Computed values

DFT-PBEsol predicts that ordered AgGaS1.5Te0.5 [C2, No. 5] ((001) plane strained biaxially by +3%, remaining dimensions unchanged) (remark: without LO-TO splitting) has a highest zone-center phonon of 302 cm-1.
MACE-MPA-0 (machine-learned potential) gives CdP2Sn chalcopyrite (sheared by +4.5% between the [001] and [100] axes) (remark: without LO-TO splitting) a highest zone-center phonon of 315 cm-1.
DFT-PBEsol gives ordered In0.6Ga0.2Al0.2Sb [Cm, No. 8] (remark: without LO-TO splitting) a highest zone-center phonon of 299 cm-1.
DFT-PBEsol gives CoIrRhW [I-4m2, No. 119] (remark: without LO-TO splitting) a highest zone-center phonon of 234 cm-1.
PET-OMat-S (machine-learned potential) predicts that Au2Ti [I4/mmm, No. 139] (remark: without LO-TO splitting) has a highest zone-center phonon of 205 cm-1.
DFT-r2SCAN predicts that PbZn3SeTe3 [Pmm2] (remark: without LO-TO splitting) has a highest zone-center phonon of 181 cm-1.
DFT-HSE06 gives B2Mn [P6_3/mmc, No. 194] (remark: doubtful; without LO-TO splitting) a highest zone-center phonon of 686 cm-1.
PET-MAD-S 1.6 (machine-learned potential) gives Al3Au2 [P-3m1, No. 164] (remark: without LO-TO splitting) a highest zone-center phonon of 277 cm-1.
DFT-r2SCAN gives hexagonal diamond Si [P63/mmc] (+0.5% uniaxial strain along [0001]) (remark: without LO-TO splitting) a highest zone-center phonon of 513 cm-1. When unstrained Si (4-layer polytype, P63/mmc) is measured, the highest zone-centre phonon is 516 cm⁻¹ (powder, Raman at room temperature).
DFT-HSE06 gives GaRh7 [Fm-3m, No. 225] (remark: without LO-TO splitting) a highest zone-center phonon of 272 cm-1.
DFT (LDA) gives ordered Sn0.5Ge0.5O [P4/nmm, No. 129] (+2% axial strain in the [100] direction) (remark: without LO-TO splitting) a highest zone-center phonon of 544 cm-1.
r²SCAN+D3(BJ) predicts that BiSbSTeSe [Cm] (remark: without LO-TO splitting) has a highest zone-center phonon of 235 cm-1.
DFT (LDA) gives BClSe [Amm2, No. 38] (+1% axial strain in the [010] direction) (remark: without LO-TO splitting) a highest zone-center phonon of 990 cm-1.
r²SCAN+D3(BJ) predicts that Hf2Ti2SSe7 [P3m1] (remark: without LO-TO splitting) has a highest zone-center phonon of 322 cm-1.
DFT-PBEsol predicts that Ge5Pb [Imm2, No. 44] (remark: without LO-TO splitting) has a highest zone-center phonon of 270 cm-1.
DFT-HSE06 predicts that Nb2PdSi2 [Immm, No. 71] (remark: without LO-TO splitting) has a highest zone-center phonon of 496 cm-1.